Task: estimate the PBEsol result for the (10-10) facet of Ni3Sn-type Ti3In.
Answer: work function φ 4.21 eV

Task: estimate the r²SCAN+rVV10 result for the (100) facet of B20 RuGe.
Answer: work function φ 4.67 eV

Task: estimate the r2SCAN result for the (031) facet of ZrWMo [Imma].
Answer: work function φ 3.76 eV

Task: estimate the r²SCAN+rVV10 result for the (010) facet of Sc3As2S [Immm].
Answer: work function φ 3.41 eV

Q: What does r2SCAN give for the (100) surface of V3BO6 [Pnma]?
A: The work function φ is 4.36 eV.

Q: What does r2SCAN give for the (011) facet of Hf3PdC [Cmcm]?
A: The work function φ is 3.83 eV.

Task: estimate the r2SCAN result for the (111) facet of Ta4SiB [P4/mcc].
Answer: work function φ 3.86 eV

Q: What does r2SCAN give for the (001) facet of Sc3Ni2Zn9 [Immm] (non-spin-polarized)?
A: The work function φ is 3.58 eV.

Task: estimate the r2SCAN result for the (21-32) facet of CaZn5 [P6/mmm].
Answer: work function φ 3.93 eV

Task: estimate the r2SCAN result for the (112) facet of Nb4NiGe [P4/mcc] (non-spin-polarized).
Answer: work function φ 4.11 eV

Q: What does r2SCAN give for the (041) facet of ScSiH [Cmcm]?
A: The work function φ is 4.07 eV.

Task: estimate the r²SCAN+rVV10 result for the (100) facet of Sr2Sb [I4/mmm].
Answer: work function φ 2.73 eV

Task: estimate the r2SCAN result for the (101) facet of Ti2GeH [I4/mcm].
Answer: work function φ 3.63 eV

Q: What does r2SCAN give for the (010) facet of Sc3GeS2 [Immm]?
A: The work function φ is 3.25 eV.

Q: What does r2SCAN give for the (100) facet of NaIrIn5 [P4/mmm]?
A: The work function φ is 3.95 eV.

Q: What does r2SCAN give for the (112) facet of Ta3Mo [Immm]?
A: The work function φ is 4.77 eV.

Q: What does r2SCAN give for the (112) facet of ZrNi2Si2 [I4/mmm] (non-spin-polarized)?
A: The work function φ is 4.65 eV.

Task: estimate the r²SCAN+rVV10 result for the (010) facet of PrGaTe2 [Cmcm].
Answer: work function φ 4.45 eV

Q: What does r2SCAN give for the (101) surface of Sm2Mo2C3 [C2/m]?
A: The work function φ is 3.30 eV.

Task: estimate the r2SCAN result for the (201) surface of ScHf3 [Cmcm].
Answer: work function φ 3.52 eV

Q: What does r2SCAN give for the (10-11) facet of Sr2Cd15Sn2 [R-3m]?
A: The work function φ is 3.78 eV.

Q: What does r2SCAN give for the (001) surface of Y4PtTe [Pnma]?
A: The work function φ is 3.14 eV.

Q: What does r2SCAN give for the (103) surface of Ti3CO2 [Fddd]?
A: The work function φ is 2.51 eV.

Task: estimate the r2SCAN result for the (101) facet of TbFeB [Pnma].
Answer: work function φ 2.65 eV

Task: estimate the r2SCAN result for the (10-11) facet of HfZr2Co9 [R-3m].
Answer: work function φ 3.56 eV

Task: estimate the r2SCAN result for the (211) facet of B2 ScAu.
Answer: work function φ 3.49 eV

Task: estimate the r2SCAN result for the (11-1) facet of MnFe4Ga [P-1].
Answer: work function φ 4.15 eV

Measurements on TiSi2 (Fddd) find a work function of 4.53 eV (photoemission in ultrahigh vacuum).
Task: estimate the r2SCAN result for the (311) facet of C54 titanium disilicide.
Answer: work function φ 4.14 eV

Q: What does r2SCAN give for the (201) surface of Y2Zr2N3 [C2/m]?
A: The work function φ is 3.17 eV.

Task: estimate the r²SCAN+rVV10 result for the (0001) facet of Y2N [R-3m].
Answer: work function φ 3.95 eV

Measurements on USi2 (phase not stated) find a work function of 3 eV (thermionic emission).
Task: estimate the r2SCAN result for the (11-22) facet of β-uranium disilicide.
Answer: work function φ 3.89 eV

Task: estimate the r2SCAN result for the (110) surface of Pd4Ag3 [Immm].
Answer: work function φ 4.94 eV